Calculated properties

ZnZrMg in P4/nmm, tetragonal
functional: rev-vdW-DF2
volume: 20 Å³ per atom

Ni7PtB4 in Cmm2, orthorhombic
functional: PBEsol
volume: 9 Å³ per atom

rock-salt InAs in Fm-3m, cubic, pressure: 1 GPa
functional: LDA
volume: 22 Å³ per atom
measured: InAs (F-43m) at ambient pressure: volume 27.79 Å³/atom (diffraction)

ordered NaBa0.5Sr0.5BO3 in Cm, monoclinic, +1% biaxial strain parallel to (100)
functional: PBEsol
volume: 13 Å³ per atom